compound & symmetry & functional & remark & maximum zone-center phonon frequency (no LO-TO splitting) [1/cm] & experiment \\
\hline
Al$_2$Ba$_3$P$_4$ & No. 62 & HSEsol & without LO-TO splitting & 445 & - \\
Cu2HgSiS4 & Pmn21 & r2SCANh & without LO-TO splitting & 530 & - \\
GaScZnO$_4$ & No. 160 & r²SCAN & without LO-TO splitting & 665 & - \\
GaGeO3 & P-31m & r2SCANh & without LO-TO splitting & 771 & - \\
ordered Mg$_{0.5}$Zn$_{0.5}$S & No. 115 & B3LYP & without LO-TO splitting & 336 & - \\
Mo$_3$Ba$_4$O$_{10}$ & No. 139 & r2SCAN+U & without LO-TO splitting & 605 & - \\
ScPaS4 & R-3m & r2SCANh & without LO-TO splitting & 319 & - \\
Bi$_2$Sr$_2$O$_5$ & No. 11 & r2SCANh & without LO-TO splitting & 666 & - \\
Al$_4$PbBaO$_8$ & No. 44 & HSE06 & without LO-TO splitting & 902 & - \\
Al2VO5 & Cmcm & r2SCAN+U & without LO-TO splitting & 912 & - \\
CaTa4O11 & P6322 & r2SCANh & without LO-TO splitting & 918 & - \\
Sr2CdO2I2 & C2/m & HSEsol & without LO-TO splitting & 551 & - \\
cubic TiBaO$_3$ & - & r2SCAN0 & without LO-TO splitting & 490 & TiBaO3 (P4mm): highest zone-centre phonon 515 cm⁻¹ (single crystal, Raman) \\
RbTbO2 & R-3m & r2SCANh & without LO-TO splitting & 483 & - \\
PtRb$_3$O$_4$ & No. 139 & r²SCAN & without LO-TO splitting & 695 & - \\
Al$_6$MgO$_{10}$ & No. 8 & r2SCAN0 & without LO-TO splitting & 951 & - \\
CdZn3Se4 & P-43m & HSEsol & without LO-TO splitting & 214 & - \\
Al$_6$Sr$_2$O$_{11}$ & No. 58 & r2SCAN0 & without LO-TO splitting & 993 & - \\
ordered Ga$_{1.5}$Al$_{0.5}$O$_3$ & No. 148 & r²SCAN & without LO-TO splitting & 741 & - \\
Ca3VN3 & Cmcm & r²SCAN & without LO-TO splitting & 776 & - \\
BaCdGa4O8 & P-31m & r2SCANh & without LO-TO splitting & 853 & - \\
ordered MgSe$_{0.8}$S$_{0.2}$ & No. 119 & HSEsol & without LO-TO splitting & 369 & - \\
ordered Mg$_{0.75}$Zn$_{0.25}$O & No. 221 & r²SCAN & without LO-TO splitting & 537 & - \\
BeCu$_2$SiTe$_4$ & No. 121 & r2SCAN+rVV10 & without LO-TO splitting & 468 & - \\
perovskite InBiO$_3$ & No. 33 & r2SCANh & without LO-TO splitting & 612 & - \\
MoCu$_2$O$_5$ & No. 12 & r²SCAN & without LO-TO splitting & 933 & - \\
β′-MoO$_3$ & - & r2SCAN+U & without LO-TO splitting & 1029 & MoO3 (Pnma): highest zone-centre phonon 996 cm⁻¹ (298 K, b_u Mo-O1 stretch, infrared spectroscopy) \\
monoclinic ZrO$_2$ & No. 14 & HSE06 & without LO-TO splitting & 758 & highest zone-centre phonon 757 cm⁻¹ (monoclinic, highest Raman-active mode, Raman spectroscopy) \\
LiCrP2O7 & C2 & r2SCAN+U & without LO-TO splitting & 1148 & - \\
VO$_5$As & No. 9 & r²SCAN & without LO-TO splitting & 1084 & - \\
La3Ga5SnO14 & P3 & r²SCAN & without LO-TO splitting & 756 & - \\
KCuO & I4/mmm & r²SCAN & without LO-TO splitting & 606 & - \\